DFT results

Q: What does PET-OMat-S (machine-learned potential) give for A15 tantalum metal?
A: The cell volume per atom is 18.6 Å3/atom.
When Ta (P-421m) is measured, the volume is 18.34 Å³/atom (diffraction).